First-principles data

Within r2SCAN+rVV10, LaY3O6 (No. 206) is found to have a shear modulus of 59 GPa and an E of 155 GPa.
A neutral Rh vacancy (Vac_Rh) in Ti5VRh6 (No. 71) (rhodium chemical potential at its upper limit) was studied in DFT (LDA), where its formation energy equals 2.69 eV.
The (112) surface of MgZnS2 (P-4m2) was studied in DFT-r2SCAN (remark: on (112), next to S and Zn), where its r2SCAN activation energy for dissociation of adsorbed H2 equals 1.29 eV, its kinetic barrier to dissociative adsorption of H2 gas with the r2SCAN meta-GGA equals 1.136 eV, its final-state energy for H2 dissociation onto adjacent sites (r2SCAN) equals 0.84 eV and its r2SCAN transition-state energy for H2 dissociation equals 1.14 eV.
Within r2SCAN+rVV10, LiRhGa2 (Fm-3m) is found to have a V/N of 13.4 Å^3/atom. As measured, it has a volume of 13.55 Å³/atom (diffraction).
Within r2SCAN+rVV10, a neutral Zn vacancy in chalcopyrite ZnGeSb2 (I-42d) (Zn-rich) is found to have a formation energy of 1.02 eV.
The (001) surface of monoclinic YO(OH) was studied in HSE06, as a correction to r2SCAN+rVV10, where its IP (HSE06) equals 5.55 eV and its HSE06 electron affinity of the most stable surface equals -0.27 eV.
Within DFT-HSE06, CaCN2 (No. 166) is found to have a calculated electronic band gap of 4.82 eV.
Within DFT-HSE06, CsTmZnTe3 (Cmcm) (remark: 4f levels left out) is found to have a calculated lowest direct bandgap of 2.11 eV and a calculated band gap including spin-orbit coupling of 1.85 eV.
Within r2SCAN+rVV10, MnAs2O6 (P-31m) is found to have an incompressibility of 161 GPa.
Within r2SCAN+rVV10, the (010) surface of PbBiO2Cl (No. 63) is found to have an electron affinity Eea calculated with a semilocal XC functional of 4.22 eV and a depth of the valence band maximum below the vacuum level in semilocal DFT of 6.67 eV.
Li2BaS2 (No. 164) was studied in an estimate of Ce³⁺'s light (r2SCAN+U ΔSCF and a learned potential's force constants), where its estimated Ce³⁺ Stokes shift equals 0.22 eV and its estimated bandwidth of each component of the Ce³⁺ emission doublet at 300 K equals 186 meV.
Ni2Rh13 (No. 2) was studied in DFT-r2SCAN (remark: the magnetic order is undecided), where its highest magnetic moment on any atom equals 0.88 Bohr magnetons, its magnetization equals 0.24 T, its modulus of the electron spin polarization P(EF) equals 1 % and its lowest energy among non-FM spin configurations, referenced to FM equals 8 meV per magnetic atom.
LuOs3B2 (No. 191) was studied in DFT-r2SCAN, where its shear modulus equals 136 GPa and its E equals 350 GPa.
ScZrGe4 (No. 38) was studied in DFT-r2SCAN, where its incompressibility equals 99 GPa.
CuMgInTe3 (No. 20) was studied in derived from HSE06, and from the study of doping limits (r2SCAN+rVV10, against HSE06's band edges), where its separation of the n-type and p-type Fermi-level pinning energies equals 0.70 eV.
KLiSe2O7 (P-1) was studied in DFT-r2SCAN, where its net magnetization equals 0.00 Bohr magnetons per atom.
Within r2SCAN+rVV10, Np3Te4 (No. 220) is found to have a net magnetization of 1.86 Bohr magnetons per atom.
AgCSeO3F3 (No. 148) was studied in r2SCAN+rVV10, where its density ρ equals 3.69 g/cm^3, its decomposition energy (negative if stable) equals 372 meV atom⁻¹ and its cohesive energy per atom equals 3.76 eV atom⁻¹.
Fe at an interstitial site (Fe_i) in Al2SnO5 (No. 63) was studied in r2SCAN, against HSE06's band edges, where its donor energy level below the bottom of the conduction band equals 0.45 eV, its EA − EV equals 4.65 eV and its ionization energy of the deepest defect level, measured from the nearer band edge equals 1.94 eV.
Pr24Mg7Mo (No. 123) was studied in DFT-PBEsol, where its incompressibility equals 38 GPa.
Within G0W0 from r2SCAN, ordered LiTa0.75Nb0.25O3 (No. 146) is found to have a calculated Eg^QP (G₀W₀) of 5.66 eV. In the lab, LiTa0.75Nb0.25O3 (alloy, R3c) shows a band gap of 4.18 eV (diffuse reflectance).
Cd16ZnBe7O24 (No. 6) was studied in r2SCANh, where its V/N equals 12.3 Å^3/atom.
Within r2SCAN+rVV10, CuCdGaS3 (Cc) is found to have a density ρ of 4.64 g/cm^3, a decomposition energy (negative if stable) of 25 meV atom⁻¹ and a cohesive energy per atom of 3.67 eV atom⁻¹.
Within DFT-r2SCAN, SrGa2Si2O8 (No. 15) is found to have a net magnetization of 0.00 Bohr magnetons per atom.